| crystal | space group | case | measured | functional | remark | ionization potential [eV] |
|---|---|---|---|---|---|---|
| Sn3SSe5 | - | sheet | - | PBEsol | doubtful | 6.10 |
| rock-salt SnTe | Fm-3m | (001) surface plane, thickness t = 6.3 Å | - | PBEsol | - | 3.88 |
| ordered BiSbSe₁.₅Te₁.₅ | Cm | (010) surface plane, thickness t = 6.3 Å | - | PBE | - | 4.86 |
| CdTe | - | (110)-oriented film, ca. 9 Å thick, outermost tellurium exchanged for selenium | - | PBEsol | - | 5.52 |
| SnPtS4 | C2/m | sheet, 1 layer | - | HSE06@PBE | - | 6.84 |
| ordered Ga₀.₅Al₀.₅As | Pmn2₁ | (100) surface plane, thickness t = 8.0 Å | - | SCAN | - | 5.40 |
| HfSe₂ | - | 2D sheet | - | HSE06 | - | 6.09 |
| ordered AlP₀.₂As₀.₈ | R3m | (11-20) surface plane, thickness t = 4.0 Å | - | PBEsol | - | 5.73 |
| BP | Fmm2 | 2D sheet, 5 monolayers | - | r2SCAN+rVV10 | - | 5.37 |
| fluorite CdF2 | Fm-3m | (111) surface, 19.0 Å film | CdF2 (Fm-3m): ionisation energy = 11.7 eV (photoemission threshold, Ar-sputtered and annealed surface, UPS) | PBEsol+D3(BJ) | - | 8.30 |
| CrN₃Sr₃ | P6₃/m | (0001) surface plane, thickness t = 5.3 Å | - | PBE | doubtful | 2.34 |
| ordered GeS₀.₅Se₀.₅ | P2₁/m | 2D sheet, 3 monolayers | GeS0.5Se0.5 (alloy, Pnma): ionisation energy = 5.6 eV (XPS) | rev-vdW-DF2 | - | 4.90 |
| scheelite-type GeO₄Zr | - | (001) surface plane, thickness t = 10.5 Å | - | PBE+rVV10L | - | 7.54 |
| zinc-blende AlP | F-43m | (110) surface, 5.8 Å film | - | LDA | - | 5.62 |
| Al₆SSe₅ | - | 2D sheet | - | PBEsol | - | 5.95 |
| In₂NP | P3m1 | (11-20) surface plane, thickness t = 5.7 Å | - | PBE+D3(BJ) | - | 5.18 |